Simulation summary

| Compound | Symmetry | measured | Theory | Log moment slope with log volume | Hydrostatic bulk modulus [GPa] |
|---|---|---|---|---|---|
| barium yttrium zinc germanide (BaYZn<sub>2</sub>Ge<sub>2</sub>) | P6<sub>3</sub>/mmc | - | r²SCAN | 1.14 | 61.1 |
| Lu-Ni compound LuNi<sub>5</sub> | P6/mmm | - | r²SCAN | 1.25 | 172 |
| Ca-Fe-Rh compound Ca<sub>2</sub>FeRh<sub>2</sub> | Immm | - | r²SCAN | 0.37 | 82.9 |
| silver manganese selenide (AgMnSe<sub>2</sub>) | R3m | - | r²SCAN | 0.53 | 60.5 |
| Ba-Ni-Rh compound BaNiRh<sub>2</sub> | R3m | - | r²SCAN | 2.38 | 76.2 |
| Co-Fe-Al compound Co<sub>2</sub>FeAl | P4/mmm | - | r²SCAN | 0.40 | 201 |
| Mn<sub>2</sub>SiO<sub>5</sub> | Pnnm | - | r²SCAN+U | 0.17 | 125 |
| europium silicide (Eu<sub>5</sub>Si<sub>3</sub>) | I4/mcm | - | r²SCAN | 0.00 | 38.6 |
| PdSbF<sub>6</sub> | Fm-3m | - | r²SCAN | -2.72 | 43.1 |
| perovskite calcium iridate | - | bulk modulus = 198 GPa (single crystal, single-crystal compression to 8 GPa) | r²SCAN | 0.25 | 191 |
| Sc-Mn compound ScMn<sub>2</sub> | Cmcm | - | r²SCAN | 1.01 | 65.7 |
| CrGdOSe<sub>2</sub> | C2/m | - | r²SCAN | 0.15 | 100 |